ordered Al0.25In0.75P0.75Sb0.25 in Pm, #6, +2.4% uniaxial strain along [100] / PBE0 / calculated smallest direct gap: 1.403 eV
Li7O6Ta in R3, #146, +1.2% uniaxial strain along [0001] / GW (G0W0@PBE) / calculated smallest direct gap: 6.956 eV
Al3As2N in I-4m2, #119, -0.75% uniaxial strain along [110] / HSE / calculated smallest direct gap: 0.925 eV
SrTa2O6 in P4/mmm / DD-RSH-CAM / calculated smallest direct gap: 5.055 eV [experimental value: SrTa2O6 (orthorhombic, Pnma): band gap = 4.4 eV]
AuCNO in Cmcm, #63, on the lattice of AgNCO / TPSSh / calculated smallest direct gap: 1.655 eV
Ag2MgS4Si in P-42m, #111 / HSE / calculated smallest direct gap: 2.745 eV
ordered AlP0.5Sb0.5 in R3m, #160, at 4 GPa / B1WC / calculated smallest direct gap: 1.450 eV
Cd3SSeTe in Imm2, #44 / r2SCAN0 / calculated smallest direct gap: 2.291 eV
Cl2OS in P21/m, #11, at 4 GPa / HSE03 / calculated smallest direct gap: 4.295 eV
pyrochlore Lu2O7Ti2, +1% uniaxial strain along [001] / HSE / calculated smallest direct gap: 4.313 eV
ordered Sr1.5Ca0.5NBr in R-3m, #166 / DSH / calculated smallest direct gap: 2.985 eV
CuO2Sc in Pna21, #33, on the lattice of CuGaO2 / HSE / calculated smallest direct gap: 2.894 eV [experimental value: unstrained CuO2Sc (3-layer polytype, R-3m): optical gap = 3.88 eV (powder, UV-vis absorption spectra)]
Hf3O8Sn in Immm, #71 / HSE / calculated smallest direct gap: 4.441 eV
ordered In0.5Al0.25Ga0.25S in P1, #1 / r²SCAN / calculated smallest direct gap: 1.748 eV
MgS4Se2Zn5 in P3m1, #156, +1% biaxial strain in the (0001) plane / HSE / calculated smallest direct gap: 2.764 eV
InGaAl4P2Bi4 in Cm / HISS+SOC / calculated smallest direct gap: 0.307 eV / hole mass (harmonic mean over directions): 0.054 m_e